Simulation summary

compound, symmetry, system, method, average volume per atom [Å3/atom], experiment
ZrAuIn, P63mc, -, r²SCAN+SOC, 21.0, -
Ni5Pt, "P-6m2, hexagonal", "biaxial ε∥ = +0.75%, (0001) plane", GGA-PBEsol, 11.6, -
orthorhombic perovskite lanthanum gallate, -, "biaxial ε∥ = +0.75%, (001) plane", r²SCAN, 11.9, unstrained LaGaO3 (Pnma): volume = 11.74 Å³/atom (diffraction)
BiGa2SbS4, "P2, monoclinic", -, r²SCAN, 22.2, -
CuCdGe2P4, "I-4, tetragonal", -, GGA-PBEsol, 20.2, -
Be2CaPAs, "I4mm, tetragonal", -, GGA-PBEsol, 16.1, -
Pb3SrS4, "R-3m, rhombohedral", uniaxially strained by -1% along [1-100], GGA-PBEsol, 25.9, -
Hf3ScAg4, I4mm, -, r²SCAN, 19.4, -
NbTa3S8, "R-3m, rhombohedral", -, rVV10, 20.4, -
Mn2C, "I4/mcm, tetragonal", -, PET-OMat-S (machine-learned potential), 8.6, -
Ta2AlC MAX phase, P63/mmc, -, r²SCAN, 14.3, -
RhRu2, "P-6m2, hexagonal", -, PET-OMat-S (machine-learned potential), 13.9, -